Simulation summary

Formula & Space group & System & Theory & Isotropic Poisson ratio (VRH) & Aggregate compressional wave velocity V$_P$ [km s⁻¹] & Transverse acoustic velocity v$_T$ in polycrystalline form [km s⁻¹] & Debye temperature from elastic constants [K] & expt. \\
\hline
Mo3Ag & Cmmm & - & r2SCAN & 0.369 & 5.312 & 2.419 & 322.1 & - \\
rock-salt lead telluride & Fm$\bar{3}$m & - & PBE & 0.244 & 3.002 & 1.747 & 176.0 & Poisson's ratio = 0.26, longitudinal speed of sound = 2900 m/s, or 2.9 km/s (NaCl type), transverse speed of sound = 1610 m/s (300 K, ultrasonic pulse-echo), Debye temperature = 136 K (from elastic constants, ultrasonic wave velocity) \\
rock-salt SrTe & Fm-3m & - & PBEsol & 0.246 & 3.621 & 2.100 & 209.8 & - \\
antiperovskite InLa$_3$N & Pm$\bar{3}$m & - & PBEsol & 0.240 & 4.356 & 2.548 & 284.1 & - \\
zinc-blende beryllium telluride & - & - & PBEsol & 0.224 & 4.752 & 2.834 & 333.1 & - \\
β-gallium nitride & - & - & PBEsol & 0.262 & 7.345 & 4.170 & 614.0 & GaN (P63mc): Poisson's ratio = 0.18 (single crystal, 298 K), longitudinal speed of sound = 7.8 km/s (from the single-crystal elastic constants), transverse speed of sound = 4.444 km/s (single crystal, average of measured single-crystal elastic constants); GaN (wurtzite, P63mc): Debye temperature = 600 K \\
AlSb & F-43m & - & PET-OMAD-S (machine-learned potential) & 0.244 & 4.519 & 2.629 & 282.2 & Poisson's ratio = 0.268 (isotropic average of measured elastic constants), longitudinal speed of sound = 4.85 km/s (298 K), transverse speed of sound = 2.84 km/s, Debye temperature = 292 K \\
zinc-blende BP & F-43m & at 20 GPa & PBEsol & 0.195 & 12.11 & 7.455 & 1120 & BP (F-43m) at ambient pressure: Poisson's ratio = 0.19, Debye temperature = 985 K \\